ceria (ceric oxide) (Fm3̄m), +1% biaxial strain in the (111) plane; DFT (PBEsol); lattice constant a: 5.414 Å; density: 7.205 g/cm³; mean distance to the nearest neighbour: 2.316 Å; shortest distance from O to its first shell of neighbours: 2.316 Å; longest distance from O to its first shell of neighbours: 2.354 Å; strain normal to the (111) plane: -1.094 % [measured: unstrained CeO2 (Fm-3m): density 7132 kg/m³ (296 K); unstrained CeO2 (fluorite, Fm-3m): a = 5.405 Å (90 K, synchrotron powder XRD)]
PbRuO₃ (Pm3̄m), at 10 GPa; DFT (PBE); lattice constant a: 3.911 Å; density: 9.886 g/cm³; mean distance to the nearest neighbour: 2.118 Å; shortest distance from Ru to its first shell of neighbours: 1.956 Å; longest distance from Ru to its first shell of neighbours: 1.956 Å; change in volume: -5.358 %